crystal	space group	case	measured	functional	result
HoThSe2	R-3m	-	-	r2SCAN meta-GGA	density 9.32 g cm⁻³; DOS at the Fermi level 0.571 per eV per atom
Cs2LuAlO4	I-4	-	-	r2SCAN meta-GGA	average volume per atom 19.8 Å³ per atom
YOs3Si2	P6/mmm	-	-	DFT (PBE)	average volume per atom 16.4 Å³ per atom
FeS16	P-4	-	-	DFT (PBE)	average volume per atom 57.8 Å³ per atom
VF3 (vanadium trifluoride)	R-3c	-	formation enthalpy -1263 kJ/mol (quoted experimental enthalpy)	r2SCAN meta-GGA	E_f -3.28 eV atom⁻¹
CaLuRh3Si	R3m	no spin	-	r2SCAN meta-GGA	E_f -0.88 eV atom⁻¹
NiCoSe2	P-3m1	-	-	DFT (PBE)	shear modulus 32 GPa; tensile modulus 88 GPa
Cs2KGaBr6	Fm-3m	-	-	r2SCAN+rVV10	net magnetization 0.00 μB/atom
Mn2GeSe4	P-42m	-	-	r2SCAN meta-GGA	E_f -0.64 eV atom⁻¹
Li2CoAlO4	R-3m	-	-	r2SCAN meta-GGA	density 4.27 g cm⁻³; formation energy with respect to competing phases 1 meV/atom; cohesive energy (E_coh) 5.21 eV atom⁻¹
CsCaBi	Pnma	-	-	r2SCAN+rVV10	density 5.17 g cm⁻³; formation energy with respect to competing phases 52 meV/atom; cohesive energy (E_coh) 2.72 eV atom⁻¹
H2Cl2O5	Cm	-	-	r2SCAN+D4	average volume per atom 13.8 Å³ per atom
La2Pt2InH5	P4/mbm	-	-	r2SCAN meta-GGA	density 9.08 g cm⁻³; formation energy with respect to competing phases 105 meV/atom; cohesive energy (E_coh) 3.96 eV atom⁻¹; DOS at the Fermi level 0.41 per eV per atom
KPtTl2	R-3m	-	-	r2SCAN+rVV10	average volume per atom 29.7 Å³ per atom
BaCuSb2	I4/mmm	-	-	the learned potential PET-MAD, at its own relaxed structure and not DFT's	volume after relaxation with a machine-learning potential only 28.84 Å³ per atom; formation energy after relaxation with a machine-learned potential only -0.642 eV atom⁻¹; MLIP E_hull (MLIP-relaxed structure) 42 meV/atom
W3Te2S15	P1	-	-	r2SCAN+rVV10	density 4.30 g cm⁻³; formation energy with respect to competing phases 58 meV/atom; cohesive energy (E_coh) 4.17 eV atom⁻¹
CdGeSeBr2	Cmcm	-	-	HSE06 hybrid DFT	computed minimum vertical gap between the valence and conduction bands 2.89 eV
Ba3SiO3	I-42m	-	-	DD-r2SCANH with spin-orbit coupling	computed band gap E_g 1.42 eV
CsKHgSe2	Pmc2_1	-	-	r2SCAN+rVV10	average volume per atom 35.3 Å³ per atom
Ta2Ir7B	Cm	-	-	DFT (PBE)	net magnetization 0.00 μB/atom
N2S3Cl2 (chlorothiodithiazyl chloride)	P2_1	-	-	r2SCAN+D4	average volume per atom 21.3 Å³ per atom
LuThBi	P4/nmm	-	-	r2SCAN+rVV10	E_f -0.54 eV atom⁻¹
TbRhPd3Cd3	R-3m	-	-	r2SCAN meta-GGA	density 10.83 g cm⁻³; formation energy with respect to competing phases 18 meV/atom; DOS at the Fermi level 0.38 per eV per atom
Be3B11C2	Cm	-	-	r2SCAN meta-GGA	average volume per atom 7.2 Å³ per atom